Calculated properties

Formula	Space group	Case	Functional	Remark	Result	lab value
NiCoRuAl$_{3}$	P4mm, no. 99	-	GGA-PBE	-	electronic density of states near the Fermi level (within about 0.2 eV) 0.417 states/eV per atom	-
NbW$_{2}$MoSe$_{8}$	Imm2, no. 44	-	optB88-vdW	doubtful: it includes the strain energy of another functional's geometry	formation energy -0.61 eV/atom	-
PdPtSe2S2	-	sheet, +2.25% uniaxial strain along a shortest lattice vector	GGA-PBEsol	-	cell length a 5.637 angstrom; unit cell dimension b 5.613 angstrom; mean nearest-neighbour distance 2.286 angstrom; z$_{max}$ − z$_{min}$ of the atomic positions 1.595 angstrom; min. Se–1NN distance 2.390 angstrom; longest Se–neighbour distance in the first coordination sphere 2.423 angstrom	-
rock-salt ZrN	Fm-3m, no. 225	-	GGA-PBE	-	electronic density of states near the Fermi level (within about 0.2 eV) 0.331 states/eV per atom; average v$_{F}$ 10.23 10⁵ m/s	-
ordered GaSe$_{0.25}$S$_{0.75}$	P3m1, no. 156	at 2 GPa	PET-OMat-S+D3(BJ) (machine-learned potential)	-	volume per atom 21.1 Å^3/atom	-
YSb3Te6	-	sheet, on the lattice of BiSb3Te6	BLYP	-	calculated smallest direct gap 1.219 eV	-
LuSi$_{2}$NbO$_{8}$	I-4m2, no. 119	+1.5% biaxial strain in the (001) plane	HSE06@PBE	-	calculated electronic band gap 4.89 eV	-
Ba$_{3}$MnRhO$_{6}$	C2/c, no. 15	-	PBE+U	-	volume per atom 15.6 Å^3/atom	-
ZrSnN$_{2}$Cl$_{2}$	-	2D sheet, +2% biaxial strain in its plane	GGA-PBEsol	-	electron affinity 5.74 eV	-
GaB$_{5}$P$_{6}$	Cm, no. 8	+1.5% biaxial strain in the (001) plane	GGA-PBE	-	volume per atom 13.4 Å^3/atom	-
CuNbO3	R-3c	-	SevenNet-l3i5 (machine-learned potential)	-	formation energy -1.80 eV/atom	-
α-Tb	-	-	SevenNet-0 (machine-learned potential)	-	volume per atom 32.1 Å^3/atom	volume 32.13 Å³/atom (diffraction)
LaSi$_{2}$TaO$_{8}$	I-4m2, no. 119	-	GGA-PBE	-	bulk modulus B$_{0}$ 178 GPa	-
c-BN	-	+3% biaxial strain in the (111) plane, other dimensions held	GGA-PBE	-	static relative permittivity 7.3	unstrained BN (F-43m): static permittivity 7.1 (300 K, infrared reflectivity)
Cd$_{2}$AsVO$_{6}$	Cmc2$_{1}$, no. 36	-	PBE+U	-	cell length a 9.006 angstrom; unit cell dimension b 11.40 angstrom; unit cell dimension c 5.237 angstrom	-
LiAg$_{5}$Ge$_{2}$	Pm, no. 6	-	GGA-PBEsol	-	formation energy -0.05 eV/atom	-
HfVN$_{2}$	P4/mmm, no. 123	no spin	GGA-PBE	doubtful: it includes the strain energy of another functional's geometry	energy relative to the solution obtained from ferromagnetic initial spins 43.70 meV per V atom	-
In2GaAlSb4	Pmm2	-	HSE06@PBE	-	calculated electronic band gap 0.72 eV	-
BiFeO3	R3c	-	DFT-LDA	-	magnetization M 0.53 μB per atom	BiFeO3 (perovskite): saturation moment per atom 0.01 μB (in a saturating field, 5 K, weak ferromagnetism of canted antiferromagnet, epitaxial film, SQUID magnetometry)
Cu4Co6SO12	Fmm2	-	PBE+U	-	cell length a 12.16 angstrom; unit cell dimension b 12.25 angstrom; unit cell dimension c 8.520 angstrom	-
ScIn$_{2}$AlO$_{6}$	Cm, no. 8	+1% biaxial strain in the (010) plane	SevenNet-0+D3(BJ) (machine-learned potential)	-	volume per atom 12.2 Å^3/atom	-
CuSbBr$_{4}$	P2/m, no. 10	at 1 GPa	DFT-LDA	-	cell length a 6.106 angstrom; unit cell dimension b 3.826 angstrom; unit cell dimension c 6.569 angstrom; mass per unit volume 5.470 g/cm³; mean nearest-neighbour distance 2.593 angstrom; min. Cu–1NN distance 2.524 angstrom	-
rock-salt HfC	-	-	GGA-PBEsol	-	volume per atom 12.3 Å^3/atom	-
Ga4Cl7	R-3m	-	PET-OMAD-S (machine-learned potential)	-	volume per atom 26.1 Å^3/atom	-